{"formula": "MgRh6P4", "sg": "P-6m2", "case": "-1% biaxial strain parallel to (0001)", "xc": "PET-MAD-S 1.6 (machine-learned potential)", "volume per atom [Å3/atom]": 13.6, "experiment": "unstrained MgRh6P4 (P-6m2): volume = 13.69 Å³/atom (diffraction)"}